Calculated properties

NaCd3 in Pm-3m by PET-MAD-S 1.6 (machine-learned potential) → heat of formation -0.07 eV/atom
ZrNbTi2O8 in C222 by PET-OMat-S (machine-learned potential) → cell volume per atom 13.0 Å3/atom
ordered WS1.5Se0.5, two-dimensional structure, +3% uniaxial strain along a shortest lattice vector by Stillinger-Weber (force field) → energy difference ΔE with respect to the unstrained lattice 9.475 meV per atom, 2D uniaxial stress σ (positive in tension) 3.424 N/m
Hf4TiN5 in I4/mmm by PET-MAD-S 1.6 (machine-learned potential) → cell volume per atom 11.3 Å3/atom
ZrSnS3Te in P3m1, -1.5% biaxial strain in the (0001) plane, other dimensions held by PBE+D3(BJ) → calculated energy band gap 0.00 eV
rutile NbO2 in P42/mnm, at 4 GPa by WC → DOS within ~0.2 eV of E_F 0.497 states/eV per atom
HfZr3O8 in C2/c by PBEsol → m_e* 0.80 m_0
Zr5C2N3 in C2/m by PBEsol → cell volume per atom 12.2 Å3/atom
Na7LiB4O10 in P1, -2% biaxial strain in the (001) plane by PBE → energy difference ΔE with respect to the unstrained lattice 2.010 meV per atom, average in-plane normal stress (+ tensile, − compressive) -1.242 GPa
TiCu in C2/m by r2SCAN → magnetization M 0.15 μ_B/atom
WGe2SiO8 in Immm, +1.2% biaxial strain in the (001) plane by LDA → cell volume per atom 9.7 Å3/atom
rock salt hafnium nitride in Fm-3m, +2.25% biaxial strain in the (001) plane by r2SCAN → cell volume per atom 11.9 Å3/atom [measured: unstrained HfN (Fm-3m): volume 11.53 Å³/atom (diffraction)]
Bi4Sb2S9, sheet by PBE → valence band maximum below the vacuum level 6.32 eV
ordered InAs0.75Sb0.25 in Cm by r2SCAN+D4 → calculated energy band gap 0.00 eV
ErCo9Cd2 in R-3m by PBE → heat of formation 0.02 eV/atom
TiNb3Ru8Al4 in R-3m, +2.4% biaxial strain in the (0001) plane by PBEsol → strain perpendicular to the (0001) plane -1.827 %
HfZr2Fe in P4/mmm by r2SCAN → DOS within ~0.2 eV of E_F 0.974 states/eV per atom, mean Fermi velocity ⟨v_F⟩ 3.572 10⁵ m/s
ordered SnSi1.5Ge0.5C2 in Cm by PBEsol (remark: doubtful: it relaxed to a cell whose proportions differ from the given one's by over 8%) → cell volume per atom 14.3 Å3/atom
InAlS3 in Cm, -2% uniaxial strain along [010] by TASK → m_e* 0.43 m_0
Na2Te in P63/mmc, at 0.5 GPa by PBE0+D4 → calculated lowest direct bandgap 2.374 eV
WNbS4 in P-6m2 by rev-vdW-DF2 → cell volume per atom 18.6 Å3/atom
ordered Mg0.75Zn0.25O in R-3m by WC → C33 336.5 GPa
InB3N4 in P-43m by GFN1-xTB (tight binding) → cell volume per atom 8.2 Å3/atom
PdAuSn8 in C222, -1% biaxial strain in the (001) plane by PBE → DOS within ~0.2 eV of E_F 0.396 states/eV per atom, average in-plane normal stress (+ tensile, − compressive) -1.064 GPa
h-boron nitride, started as P63/mmc by GW (G₀W₀@LDA) → calculated energy band gap 4.96 eV [measured: band gap 6.4 eV (hexagonal, approximate)]
Bi2PbSnO6 in Pmm2 by SevenNet-l3i5 (machine-learned potential) → lowest zone-center optical phonon frequency (negative if imaginary) -160.2 cm⁻¹
Rb2LiBiCl6 in P4/mmm by PBE+D3(BJ) → calculated energy band gap 1.42 eV
Pb3Hf2TiO9 in Pm by r2SCAN → theoretical density 9.453 g/cc, average nearest-neighbor distance 2.058 angstrom, unit-cell parameter a 4.166 angstrom, lattice parameter b 4.061 angstrom, lattice parameter β (conventional cell) 90.85 deg, ⟨d_NN⟩ (Hf site, 6-fold coordination) 2.075 angstrom
α-tungsten monoboride in I41/amd, +1.6% biaxial strain in the (001) plane, other dimensions held by SCAN → DOS within ~0.2 eV of E_F 0.290 states/eV per atom
SbFeO2F2 in C2/c, at 6 GPa by r2SCAN → unit-cell parameter a 11.72 angstrom, lattice parameter b 4.837 angstrom, cell length c 5.336 angstrom, theoretical density 5.636 g/cc, average nearest-neighbor distance 1.944 angstrom, minimum first-shell distance around Sb 1.999 angstrom [measured: SbFeO2F2 (C2/c): a = 11.913, b = 4.96, c = 5.5 Å (single crystal, 293 K, single-crystal X-ray diffraction, on the paper's own axes)]
Bi2InN3 in P-3m1 by PET-OMat-S (machine-learned potential) → cell volume per atom 15.7 Å3/atom
Ag3Cu3Sn2 in Pm, +1.5% biaxial strain in the (001) plane by PET-OMAD-S (machine-learned potential) → cell volume per atom 16.2 Å3/atom